Benchmark for Rb2GaSb2 (Pnma)

Volume: calculated: r2SCAN+rVV10 38.09 Å³/atom | expt.: 38.61 Å³/atom (diffraction)